First-principles data

Crystal, Space group, Method, Volume [Å³/atom], measured
Hg₂Yb, "P6/mmm, no. 191", PET-OMat-S (machine-learned potential), 23.6, Hg2Yb (P-3m1): volume 24.45 Å³/atom (diffraction)
AlTa₂O₆, "P4₂/mnm, no. 136", r2SCAN+rVV10, 10.6, -
CuIr₂Sc₃, "P2/m, no. 10", SevenNet-0 (machine-learned potential), 17.2, -
GaIn₄P₄As, "I4̄m2, no. 119", PET-MAD-S 1.6 (machine-learned potential), 25.1, -
NiCoRh₂Sc₄, "C2/m, no. 12", PET-OMat-S (machine-learned potential), 16.3, -
Cu₂Ca₂PAs, "P6̄m2, no. 187", r²SCAN, 19.1, -
Ni₃Cu₂Ti, "Imm2, no. 44", EAM (force field), 12.6, -
Ba3Zn2Pb4, C2/m, HSE, 34.9, -
Pd₄Pt₂Cu₂Fe, "Imm2, no. 44", SevenNet-0 (machine-learned potential), 14.3, -
Ti₂AgLi₃K₄S₈, "P1, no. 1", r²SCAN, 24.5, -
Co₆PdFe₂, "C2/m, no. 12", PET-OMat-S (machine-learned potential), 11.6, -
IrBa₂O₆, "Fm3̄m, no. 225", MACE-MPA-0 (machine-learned potential), 16.2, -
Ta6W5Al, Immm, EAM (force field), 17.1, -
Zr4Os, P-1, BEEF-vdW, 20.9, -
SnMg₂SiP₄, "I4̄, no. 82", HSE, 22.8, -
Ga₃AlLa₃, "Imm2, no. 44", PET-MAD-S 1.6 (machine-learned potential), 26.4, -
AlY, "Cmcm, no. 63", MACE-MPA-0 (machine-learned potential), 24.4, -
Al₄AgNi₃, "P4/mmm, no. 123", SevenNet-l3i5 (machine-learned potential), 13.3, -
TaNb2C3, P4/nmm, GGA-PBEsol, 11.0, -
ZnMg₃Hg₂SSe₅, "Cm, no. 8", PET-OMAD-S (machine-learned potential), 25.7, -
HfSiC₂, "Pmc2₁, no. 26", GGA-PBEsol, 12.6, -
chalcopyrite ZnSnN2, I-42d, PET-OMat-S+D3(BJ) (machine-learned potential), 13.6, -
Al₂V₂B, "Amm2, no. 38", r²SCAN, 13.3, -
V₅TaC₆, "C2/m, no. 12", GGA-PBEsol, 9.1, -